Compound; Symmetry; Case; Theory; Calculated band gap Eg [eV]; experiment
Pd4SnBi; F-43m; on the lattice of Ag4SnBi; HISS; 0.0; -
Ba2Te2SeS; P1; -; HSE06 hybrid DFT; 1.3; -
ZrTlS2Cl; P21/m; -; r2SCAN meta-GGA; 1.5; -
Pt2Ti2GeC; R3m; -; B3LYP; 1.7; -
Sb4Al4P3As5; Cm; -; HSE06 hybrid DFT; 0.4; -
B6Sb5P; P31m; -; DFT-LDA; 0.8; -
α-molybdenum(IV) telluride; -; -3% biaxial (0001) strain at constant perpendicular cell length; LDA (VWN); 0.7; unstrained MoTe2 (2H, P63/mmc): band gap = 0.88 eV (300 K, infrared measurement at ambient conditions)
HfSnK2Se4; P2/m; shear strain of +1.12% between the [100] and [010] directions; HISS+SOC; 0.7; -